Compound	Space group	Case	Method	Remark	Result	measured
Nb6CN5	P-31m, trigonal	-	HSE12	-	volume 10 Å³ per atom	-
BaCuGe3	I4mm, tetragonal	-	r2SCAN	-	density of states within about 0.2 eV of the Fermi level 0.197 states/eV per atom; Drude plasma energy (mean over directions) 4.895 eV; Drude plasma energy (in the basal plane) 5.803 eV; Drude plasma energy (along c) 2.128 eV; resistivity times mean free path, ρλ (mean over directions) 22.23 10⁻¹⁶ Ω m²; resistivity times mean free path, ρλ (in the basal plane) 16.21 10⁻¹⁶ Ω m²	-
Mg3Y2Mn	P4/mmm, tetragonal	-	AM05	-	net moment 0.6 μB per atom	-
ZrW3Se7Te	P3m1, trigonal	-	HSE06+D3(BJ)	-	volume 20 Å³ per atom	-
TlSbF4	C2, monoclinic	+2% biaxial strain in the (001) plane, other dimensions held	PBEsol	doubtful: it relaxed to a cell whose proportions differ from the given one's by over 8%	lowest optical phonon at the zone centre (negative if imaginary) 39.47 cm⁻¹	-
BaPtSb2	P2/m, monoclinic	on the lattice of BaPtAs2	r2SCAN	-	density of states within about 0.2 eV of the Fermi level 0.144 states/eV per atom	-
Rh2In2Sn	P-3m1, trigonal	-	MS-PBEl	-	density of states within about 0.2 eV of the Fermi level 0.430 states/eV per atom	-
BaInGa3	I-4m2, tetragonal	-	vdW-DF2	-	volume 29 Å³ per atom	-
Mg3MoP4	Pmn2_1, orthorhombic	-	r2SCAN	-	volume 24 Å³ per atom	-
Rh2ZnIn	P4/mmm, tetragonal	+2% biaxial strain in the (110) plane, other dimensions held	PET-OMat-S (machine-learned potential)	without LO-TO splitting	top optical phonon 182 cm⁻¹	-
W2Au3Zn	P4/mmm	-	PBEsol	without LO-TO splitting	top optical phonon 172 cm⁻¹	-
BiSnSbTe4	R3m, rhombohedral	-	rev-vdW-DF2	doubtful: the gap is so narrow that the bands may be inverted	hole mass (harmonic mean over directions) 0.062 m_e	-
Zn3In3As2PTe3	Cm, monoclinic	-	r2SCAN	-	mean electron mass 0.06 electron masses	-
AcLuO2Se	C2/m	-	MACE-MPA-0+D3(BJ) (machine-learned potential)	-	shear modulus (Hill average) 45.09 GPa; Young's modulus (Hill average) 116.5 GPa; highest zone-centre vibration of the computed cell 478.4 cm⁻¹; Poisson's ratio (Hill average) 0.292; longitudinal speed of sound in a polycrystal 4.124 km/s; transverse speed of sound in a polycrystal 2.235 km/s	-
Pb2HfZrO6	P1, triclinic	-	LDA	-	long-wavelength refractive index (mean over directions) 2.454	-
CsH2N	Cm	-1% biaxial strain in the (100) plane	vdW-DF2	-	lowest optical phonon at the zone centre (negative if imaginary) 51.72 cm⁻¹	-
YTiPO	P4/nmm, tetragonal	-	PBEsol	-	energy of formation -2.2 eV per atom	-
delta-titanium(III) nitride	-	+2.4% biaxial strain in the (111) plane, other dimensions held	MACE-MPA-0 (machine-learned potential)	-	energy relative to the unstrained cell 18.87 meV/atom; mean in-plane stress, positive in tension 12.73 GPa	-
KRbLaYTe4	P2/m	-0.8% biaxial strain in the (001) plane	SOGGA	-	energy relative to the unstrained cell 0.815 meV/atom; mean in-plane stress, positive in tension -0.428 GPa	-
ScIn3GaN5	R3m, rhombohedral	-	BLYP	-	volume 16 Å³ per atom	-
AtF3	Cmcm, orthorhombic	-	rVV10	-	lowest optical phonon at the zone centre (negative if imaginary) 73.38 cm⁻¹	-
K2Na3H5	C2/m, monoclinic	-	PET-MAD-S 1.6 (machine-learned potential)	-	energy of formation -0.3 eV per atom	-
LiCuAl2Se4	I-42m, tetragonal	-	r2SCAN	-	lowest optical phonon at the zone centre (negative if imaginary) 79.81 cm⁻¹	-
VIr2Zn	P4/mmm, tetragonal	at 8 GPa	HSE06	-	calculated band gap 0.0 eV	-
Nb4Pt	Fmmm, orthorhombic	-	r2SCAN	-	density of states within about 0.2 eV of the Fermi level 1.035 states/eV per atom	-
MgGaAlSeSTe2	P1, triclinic	+1.5% biaxial strain in the (010) plane, other dimensions held	r2SCAN+D4	-	mean electronic relative permittivity 5.937; long-wavelength refractive index (mean over directions) 2.437	-
AlSCl	P2_1/m, monoclinic	-	rVV10	-	calculated band gap 3.7 eV	-
V6RhPd	Pm-3	-	SevenNet-0 (machine-learned potential)	-	longitudinal speed of sound in a polycrystal 5.920 km/s; transverse speed of sound in a polycrystal 2.295 km/s; elastic Debye temperature 322.7 K	-
Ca2Ga2O5	Fmmm, orthorhombic	-	SevenNet-l3i5 (machine-learned potential)	-	shear modulus (Hill average) 53.46 GPa; Young's modulus (Hill average) 139.2 GPa; highest zone-centre vibration of the computed cell 669.2 cm⁻¹; Poisson's ratio (Hill average) 0.301; longitudinal speed of sound in a polycrystal 6.566 km/s; transverse speed of sound in a polycrystal 3.501 km/s	-
ZrSe2I2	C2/m, monoclinic	+2% biaxial strain in the (001) plane	r2SCAN+D3(BJ)-ATM	-	energy relative to the unstrained cell 5.447 meV/atom; mean in-plane stress, positive in tension 1.284 GPa	-
TiNbIn	I4mm	on the lattice of HfNbIn	r2SCAN+SOC	-	density of states within about 0.2 eV of the Fermi level 1.195 states/eV per atom; mean Fermi velocity 2.385 10⁵ m/s	-
Mg2Y	I4/mmm, tetragonal	-	PBEsol	-	volume 25 Å³ per atom	Mg2Y (P63/mmc): volume = 25.47 Å³/atom (diffraction)